Computed values

Compound & Space group & measured & Theory & Result \\
\hline
cristobalite-type boron arsenate & - & volume 11.26 Å³/atom (diffraction) & r²SCAN & cell volume per atom 11.4 Å³/atom \\
orthorhombic Cs$_{2}$NaSb & No. 63 & - & HSE06 & theoretical energy gap 1.01 eV \\
KAg2Te2 & I4/mmm & - & r²SCAN+rVV10 & elastic shear modulus 11 GPa; tensile modulus 29 GPa \\
rhombohedral aluminum carbide & No. 166 & formation enthalpy -209 kJ/mol (298 K) & r²SCAN+rVV10 & ΔH$_{f}$ -0.23 eV atom⁻¹ \\
corundum-type Mg4Ta2O9 & P-3c1 & volume 10.82 Å³/atom (diffraction) & r²SCAN & cell volume per atom 10.7 Å³/atom \\
tetragonal Ga$_{2}$SiSe (110) surface & No. 122 & - & r²SCAN & ionization potential 5.22 eV \\
tetragonal Ir$_{5}$Sn$_{7}$ & No. 107 & - & r²SCAN & elastic shear modulus 68 GPa; tensile modulus 179 GPa \\
rhombohedral Cu$_{3}$ScSe$_{3}$ & No. 148 & - & HSE06 & theoretical direct band gap 1.83 eV; theoretical band gap with SOC 1.57 eV \\